Computed values

crystal; space group; system; method; remark; calculated VBM–CBM gap [eV]; experiment
GdPdAl; -; film with its surfaces parallel to the (10-10) planes, about 12 Å thick, with Lu for the outermost Gd; HSE06; -; 0.0; -
aluminum sulfide; No. 109; -; r²SCAN; -; 3.7; Al2S3 (wurtzite): band gap 4.1 eV (298 K)
CsHSe(11-20) surface; No. 160; 16.8 Å film; HLE17; -; 3.7; -
Sr2PtZn(010) surface; No. 11; 4.4 Å film; r²SCAN; -; 0.0; -
scandium iodide; No. 148; freestanding sheet, 3 layers; HISS; -; 3.7; -
TaNbMoP3; No. 38; -; r²SCAN; -; 0.0; -
CaPtAl2; No. 160; -; MS0; -; 0.0; -
V8N; P42/mnm; (100) surface, 17.2 Å film; HSE06; -; 0.0; -
TiNbSb; P4/nmm; (001) surface, 17.6 Å film; r2SCAN+SOC; -; 0.0; -
MoRu4Co; No. 187; -; HSE06; -; 0.0; -
Pt2NiCuAl6; No. 8; -; PBEsol; -; 0.0; -
BaCaZn; -; film with its surfaces parallel to the (100) planes, about 14 Å thick (on the ordered crystal's own axes); HISS+SOC; -; 0.0; -
Ni5Ge(100) surface; No. 12; 7.4 Å film; r²SCAN; -; 0.0; -
MgRu2Sn2(100) surface; No. 127; 3.7 Å film; PBEsol+DMFT; -; 0.0; -
InSbGeTe4; No. 160; freestanding sheet, 2 layers; LDA; doubtful: the gap is so narrow that the bands may be crossed or inverted; 0.0; -
WReSe2S2; -; freestanding sheet; LDA; -; 0.0; -
gadolinium cuprate(100) surface; No. 139; 7.7 Å film; r²SCAN; -; 0.0; bulk Gd2CuO4 (I4/mmm): optical gap 1.36 eV
YIr2O6; -; film with its surfaces parallel to the (11-20) planes, about 10 Å thick (on the ordered crystal's own axes), with S for the outermost O; MS-B86bl; -; 0.0; -
cubic double perovskite Ba2ScTaO6; -; -; r²SCAN; -; 3.6; band gap 4.66 eV (powder, diffuse reflectance)
HfVSnS6; No. 8; freestanding sheet, 1 layer; N12; doubtful: the gap is so narrow that the bands may be crossed or inverted; 0.1; -
MoAl2; Cmcm; -; HSE06; -; 0.0; MoAl2 (phase not stated): band gap 0 eV (metallic, no gap)
Nb8Pt; No. 69; -; HSE06; -; 0.0; -
SrHOBr(010) surface; No. 12; 4.2 Å film; HISS; -; 6.2; -
InGa2Sb3(110) surface; No. 20; 12.0 Å film; HSE06; -; 0.0; -